ZnHfO₃ [R3c] by DFT-PBE => formation energy -2.65 eV/atom
InAlPSb [P3m1] by PET-MAD-S 1.6 (machine-learned potential) => minimum optical phonon frequency ω_min at the Γ point (imaginary modes negative) 51.48 cm-1
K₂BiSbO₆ [R3] by DFT-PBE => cell volume per atom 17.0 Å³/atom
Te2MoO9 [Cmmm] by DFT-r2SCAN => electron effective mass 0.36 m_0
LiSbTe2 [R-3m] by MACE-MPA-0 (machine-learned potential) => C44 16.30 GPa
germanium(II) sulfide, isolated sheet, +1.6% in-plane uniaxial strain perpendicular to the shortest lattice vector, other dimensions fixed by DFT (LDA) => calculated minimum direct energy gap 1.458 eV
tetragonal potassium antimony hexafluoride [P4₂/mcm] by HSE06@PBE => calculated bandgap 7.51 eV
ScMo₂Cr [P2/m], (100) in-plane biaxial strain of +2% by DFT-r2SCAN => average DOS within approximately ±0.2 eV of the Fermi level 0.957 states/eV per atom, mean carrier speed at the Fermi energy 3.725 10⁵ m/s
TiW₄ [C2/m] by WC => average DOS within approximately ±0.2 eV of the Fermi level 0.611 states/eV per atom
ZrPtS₄ [P2/m], +2% uniaxial deformation along [001] by PBE+D3(BJ) => cell volume per atom 19.9 Å³/atom
GaAl6 [C2/m] by revPBE+D3(BJ) (remark: doubtful: the k-mesh, or the interpolation on it, may be too coarse) => average DOS within approximately ±0.2 eV of the Fermi level 0.391 states/eV per atom
GeTiO₃ [Amm2] by MACE-MPA-0 (machine-learned potential) (remark: without LO-TO splitting) => highest optical phonon frequency at Γ 621 cm-1
YLuO₃ [R3c], +1.5% uniaxial deformation along [112̄0] by DFT-PBEsol => energy difference ΔE with respect to the unstrained lattice 1.922 meV atom⁻¹, σ_uniaxial (tensile > 0) 2.988 GPa
Pd₂Cu₃ [P4/mmm], +1.12% [110]/[001] shear strain by PET-MAD-S 1.6 (machine-learned potential) => energy difference ΔE with respect to the unstrained lattice 0.454 meV atom⁻¹, shear stress component 1.055 GPa
HfSi₅N₈ [R3̄m] by DFT-r2SCAN => formation energy -1.02 eV/atom
NbReS₄ [P6̄m2], under an applied pressure of 6 GPa by r²SCAN+rVV10 => average DOS within approximately ±0.2 eV of the Fermi level 0.698 states/eV per atom
HfMoC₂ [P4/mmm], with the lattice vectors of TaMoC₂ by MACE-MPA-0 (machine-learned potential) (remark: without LO-TO splitting) => highest optical phonon frequency at Γ 642 cm-1
MnFe₂Ni₉ [P3̄m1], +1.5% biaxial (0001) strain at constant perpendicular cell length by DFT-PBEsol => net magnetization 1.20 μB/atom
TiMo3 [Cmmm] by SevenNet-l3i5 (machine-learned potential) => polycrystalline shear modulus in the Voigt-Reuss-Hill approximation 41.26 GPa, Young's modulus E in the Hill approximation 116.5 GPa, ν_VRH 0.411, longitudinal wave velocity of the polycrystalline aggregate 5.605 km s⁻¹, vt (polycrystal) 2.177 km s⁻¹, Debye temperature (elastic) 291.6 K
Ba₃HfZr₂O₉ [Cmmm], +1% biaxial (001) strain at constant perpendicular cell length by DFT-PBE => calculated minimum direct energy gap 3.417 eV
rock salt vanadium(III) nitride, with the lattice vectors of VC by DFT-PBE => bulk modulus B0 283 GPa; vs expt.: VN (Fm-3m): bulk modulus 267.7 GPa (film, from elastic constants measured by line-focus acoustic microscopy)
cubic perovskite SrNbO₃, (001) in-plane biaxial strain of +1.2% by DFT-PBE => volumetric mass density 5.570 g/cc, average nearest-neighbor distance 2.204 Å, shortest Sr nearest-neighbour distance 2.879 Å, longest Sr–neighbour distance in the first coordination sphere 2.907 Å, out-of-plane strain normal to (001) -0.730 %
Ta2N [P63/mmc] by RPBE (remark: doubtful: it includes the strain energy of another functional's geometry) => formation energy -0.69 eV/atom; vs expt.: Ta2N (phase not stated): formation enthalpy -270.9 kJ/mol (298 K)
SrPbHf₂O₆ [Pmm2], (001) in-plane biaxial strain of -1.5% by DFT-PBE => a 4.079 Å, length of lattice vector b 8.175 Å, c 4.247 Å, volumetric mass density 8.768 g/cc, average nearest-neighbor distance 2.147 Å, shortest Sr nearest-neighbour distance 2.694 Å
Zn₂SnSiO₆ [R3], (112̄0) in-plane biaxial strain of +3% by DFT-r2SCAN => cell volume per atom 10.2 Å³/atom
niobium(III) nitride [Fm3̄m] by vdW-DF-cx => cell volume per atom 10.7 Å³/atom; vs expt.: volume 10.47 Å³/atom (diffraction)
HfSSe [C2/m] by PBE+D3(BJ) (remark: doubtful) => a 13.39 Å
Ti₂NBr [P6̄m2] by DFT-PBEsol => average DOS within approximately ±0.2 eV of the Fermi level 0.573 states/eV per atom, mean carrier speed at the Fermi energy 2.975 10⁵ m/s, polycrystalline shear modulus in the Voigt-Reuss-Hill approximation 99.00 GPa, Young's modulus E in the Hill approximation 242.6 GPa, C11 307.7 GPa, C12 86.07 GPa
PbSrZr₂O₆ [Cmmm] by WC => calculated bandgap 2.92 eV
3C-SiC [F-43m], -3% biaxial strain in the (110) plane by PBEsol+D3(BJ) => energy difference ΔE with respect to the unstrained lattice 34.89 meV atom⁻¹, mean in-plane normal stress in the tension-positive convention -18.77 GPa
theta-aluminum(III) oxide, +1.6% uniaxial deformation along [010] by DFT (LDA) => a 11.63 Å, length of lattice vector b 2.946 Å, c 5.601 Å, volumetric mass density 3.642 g/cc, average nearest-neighbor distance 1.781 Å, shortest O nearest-neighbour distance 1.753 Å; vs expt.: Al2O3 (C2/m): a = 11.854, b = 2.904, c = 5.622 Å (neutron powder diffraction, on the paper's own axes); unstrained Al2O3 (θ, C2/m): density 3600 kg/m³ (approximate value)
Pt₃SeS₅, isolated sheet, biaxially strained in plane by +2.25% by HSE06@PBE => calculated minimum direct energy gap 2.485 eV